Calculated properties

Na2CaAu3As3 (space group R-3c) | r2SCAN meta-GGA | largest atomic moment: 0.05 μB | magnetisation: 0.02 T | size of the spin polarisation at Fermi level: 36 %
Fe2Si4O11 (space group P-1) | r2SCAN+U | largest atomic moment: 3.66 μB | magnetisation: 0.00 T | lead of parallel spins over the best other order: -206 meV per magnetic atom
perovskite CdVO3 | r2SCAN meta-GGA (remark: the magnetic order is undecided) | largest atomic moment: 0.84 μB | magnetisation: 0.22 T | size of the spin polarisation at Fermi level: 100 % | lead of parallel spins over the best other order: 2 meV per magnetic atom
SrLa7Cr4Ru4O24 (space group P1) | r2SCAN meta-GGA (remark: the magnetic order is undecided) | largest atomic moment: 2.34 μB | magnetisation: 0.12 T | lead of parallel spins over the best other order: -26 meV per magnetic atom
NiAl3V4O16 (space group P-1) | r2SCAN+U (remark: the magnetic order is undecided) | largest atomic moment: 1.02 μB | magnetisation: 0.04 T | lead of parallel spins over the best other order: 0.0 meV per magnetic atom
Fe5Pd (space group Cmmm) | r2SCAN meta-GGA | largest atomic moment: 3.13 μB | magnetisation: 2.26 T | size of the spin polarisation at Fermi level: 55 % | lead of parallel spins over the best other order: 95 meV per magnetic atom
Cr2VBO6 (space group Pnma) | r2SCAN meta-GGA | largest atomic moment: 2.38 μB | magnetisation: 0.00 T | lead of parallel spins over the best other order: -3 meV per magnetic atom
AgIrO3 (space group Pmma) | r2SCAN meta-GGA (remark: the magnetic order is undecided) | largest atomic moment: 0.12 μB | magnetisation: 0.05 T | size of the spin polarisation at Fermi level: 11 % | lead of parallel spins over the best other order: 1.6 meV per magnetic atom
MoO2 (space group I4_1/amd) | r2SCAN+U | largest atomic moment: 1.25 μB | magnetisation: 0.60 T | size of the spin polarisation at Fermi level: 100 % | lead of parallel spins over the best other order: 50 meV per magnetic atom
Li2CuF4 (space group Fd-3m) | r2SCAN+rVV10 (remark: the magnetic order is undecided) | largest atomic moment: 0.77 μB | magnetisation: 0.00 T | lead of parallel spins over the best other order: -1 meV per magnetic atom
GdSc23SbTe11S24 (space group Pm) | r2SCAN+rVV10 (remark: the magnetic order is undecided) | largest atomic moment: 6.95 μB | magnetisation: 0.06 T | lead of parallel spins over the best other order: -0.4 meV per magnetic atom
Mn3Co (space group P4/mmm) | r2SCAN meta-GGA | largest atomic moment: 3.57 μB | magnetisation: 1.06 T | size of the spin polarisation at Fermi level: 6 % | lead of parallel spins over the best other order: -226 meV per magnetic atom
Rb3Gd2ScO6 (space group C2/m) | r2SCAN+rVV10 | largest atomic moment: 6.86 μB | magnetisation: 0.00 T | lead of parallel spins over the best other order: -2 meV per magnetic atom
Sc6Ge2VS6 (space group Fm-3m) | r2SCAN meta-GGA | largest atomic moment: 2.29 μB | magnetisation: 0.00 T | size of the spin polarisation at Fermi level: 0.00 % | lead of parallel spins over the best other order: -11 meV per magnetic atom
Co4IrPd4 (space group Cmcm) | r2SCAN meta-GGA | largest atomic moment: 2.23 μB | magnetisation: 1.03 T | size of the spin polarisation at Fermi level: 59 % | lead of parallel spins over the best other order: 52 meV per magnetic atom
FeAl10Mo9O30 (space group P1) | r2SCAN+U | largest atomic moment: 3.96 μB | magnetisation: 0.00 T | lead of parallel spins over the best other order: -63 meV per magnetic atom
NaMn7Ir6As (space group P4/nmm) | r2SCAN meta-GGA | largest atomic moment: 3.51 μB | magnetisation: 0.00 T | size of the spin polarisation at Fermi level: 0.00 % | lead of parallel spins over the best other order: -212 meV per magnetic atom
Fe6B5C (space group Amm2) | r2SCAN meta-GGA | largest atomic moment: 2.36 μB | magnetisation: 1.51 T | size of the spin polarisation at Fermi level: 26 % | lead of parallel spins over the best other order: 36.3 meV per magnetic atom
LaYCo (space group Immm) | r2SCAN meta-GGA (remark: the magnetic order is undecided) | largest atomic moment: 1.00 μB | magnetisation: 0.00 T | size of the spin polarisation at Fermi level: 0.00 % | lead of parallel spins over the best other order: -3 meV per magnetic atom
V5O6 (space group Cm) | HSE06 hybrid DFT | largest atomic moment: 2.16 μB | magnetisation: 0.10 T | lead of parallel spins over the best other order: -196 meV per magnetic atom
CaYSc2SiAs (space group P4/nmm) | r2SCAN meta-GGA (remark: the magnetic order is undecided) | largest atomic moment: 0.36 μB | magnetisation: 0.13 T | size of the spin polarisation at Fermi level: 31 % | lead of parallel spins over the best other order: 0.0 meV per magnetic atom
Sr7EuMg8O16 (space group Pm) | r2SCAN meta-GGA (remark: the magnetic order is undecided) | largest atomic moment: 6.69 μB | magnetisation: 0.19 T | lead of parallel spins over the best other order: 0.0 meV per magnetic atom
CaEu4C3P2 (space group Pnma) | r2SCAN meta-GGA | largest atomic moment: 6.75 μB | magnetisation: 1.59 T | lead of parallel spins over the best other order: 9 meV per magnetic atom
pyrophanite (MnTiO3) | HSE06 hybrid DFT | largest atomic moment: 4.17 μB | magnetisation: 0.00 T | lead of parallel spins over the best other order: -39 meV per magnetic atom [measured: ordered moment 4.55 μB (powder, for Mn, 4.2 K, neutron diffraction)]